We ran DFT (PBEsol) on In4NSb3 (Cm, monoclinic) and found that its density of states N(E) averaged over approximately E_F ± 0.2 eV is 0.201 states/eV per atom.
We ran vdW-DF-cx on CsCl-type AlRu (uniaxial strain ε = -1.5% along [111]) and found that its density of states N(E) averaged over approximately E_F ± 0.2 eV is 0.774 states/eV per atom, its average electron speed at the Fermi level is 5.671 10⁵ m/s, its unscreened plasma energy averaged over polarisation directions is 7.886 eV, its free-carrier plasma energy in the ab plane is 7.857 eV, its bare c-axis plasma frequency ω_p,c is 7.943 eV and its directionally averaged resistivity–mean free path product is 5.529 10⁻¹⁶ Ω m².
We ran optB88-vdW on AuAgIn2Ba2Se2Te4 (Amm2, orthorhombic) (remark: doubtful: it includes the strain energy of another functional's geometry) and found that its formation energy from the elements is -0.74 eV atom⁻¹.
When Bi2Fe (I4/mcm, tetragonal) is calculated with PET-OMat-S (machine-learned potential), the Hill-averaged shear modulus G_H is 17.18 GPa, the Young's modulus E in the Hill approximation is 47.56 GPa, the c11 is 85.86 GPa, the c12 is 53.06 GPa, the c13 is 58.81 GPa and the c33 is 113.1 GPa.
When ZnPdLa2As2O2 (P-4m2, tetragonal) (uniaxial strain ε = -0.8% along [100]) is calculated with DFT (PBEsol), the theoretical electronic band gap is 0.00 eV.
We ran HSE06 hybrid DFT on Y4Ti4Sn3Ge (I4mm) and found that its net magnetization is 0.22 μ_B/atom.
We ran DFT (PBEsol) on Mo6NbV (Amm2, orthorhombic) and found that its cell volume per atom is 15.3 Å3/atom.
When Fr5HF4 (I4/m, tetragonal) is calculated with DFT (PBEsol) (remark: without LO-TO splitting), the highest Γ-point phonon frequency is 534 cm⁻¹.
When Ca3SbBrCl2 (P4/mmm, tetragonal) is calculated with DFT (PBEsol) (remark: doubtful), the optical birefringence (extraordinary minus ordinary) is -0.064.
When AgYS2 (P2/m, monoclinic) is calculated with HISS, the cell volume per atom is 23.4 Å3/atom.
When SrCaMg4Si2Sn2 (Amm2, orthorhombic) is calculated with HSE12, the theoretical electronic band gap is 0.00 eV.
When SrKCO3F (P-6m2, hexagonal) is calculated with MS2, the formation energy from the elements is -2.43 eV atom⁻¹.
We ran HSE06 hybrid DFT on Cu2SiS2Se (Imm2, orthorhombic) and found that its theoretical electronic band gap is 1.29 eV.
When BiSeI (P6_3mc, hexagonal) is calculated with SCAN+rVV10, the m_e* is 1.09 m₀.
We ran DFT (PBEsol) on Ba4B2O6BrCl (P3m1) and found that its bulk elastic modulus is 50 GPa.
When alpha-AgGaO2 (R-3m) (+2% uniaxial strain along [11-20]) is calculated with HSE06 hybrid DFT, the cell volume per atom is 12.2 Å3/atom. As measured, unstrained AgGaO2 (Pna21) has a volume of 13.59 Å³/atom (293 K, diffraction).
When tau-MnAl (P4/mmm) is calculated with DFT-LDA (remark: doubtful: it relaxed to a cell whose proportions differ from the given one's by over 8%), the cell volume per atom is 12.2 Å3/atom.
We ran DFT (PBEsol) on SrAu3Zn2 (P6/mmm) and found that its formation energy from the elements is -0.46 eV atom⁻¹.
When HgRbCsTe (F-43m, cubic) is calculated with r2SCAN meta-GGA, the hole effective mass (harmonic mean over directions) is 0.980 m₀ and the median optical transition energy is 3.369 eV.
We ran r2SCAN+D3(BJ)-ATM on ZnTe (P6_3mc, hexagonal) and found that its cell volume per atom is 28.2 Å3/atom. In the lab, ZnTe (F-43m) shows a volume of 28.22 Å³/atom (diffraction).
When SnAlAg2 (P4/mmm, tetragonal) is calculated with SCAN+rVV10, the density of states N(E) averaged over approximately E_F ± 0.2 eV is 0.292 states/eV per atom.
When stannite CdCu2SiTe4 (I-42m, tetragonal) ((110)-plane biaxial strain: +2%) is calculated with HSE06 hybrid DFT, the cell volume per atom is 29.0 Å3/atom.
We ran BLYP on AuRb2Cl (R-3m, rhombohedral) and found that its lowest q = 0 optical phonon frequency ν_opt (minus sign if imaginary) is 45.06 cm⁻¹, its average electronic part of the relative permittivity is 2.757, its long-wavelength index of refraction (isotropic average) is 1.661 and its optical birefringence (extraordinary minus ordinary) is -0.047.
When Mo5RuPtAl (Pmm2) is calculated with HISS, the cell volume per atom is 14.8 Å3/atom.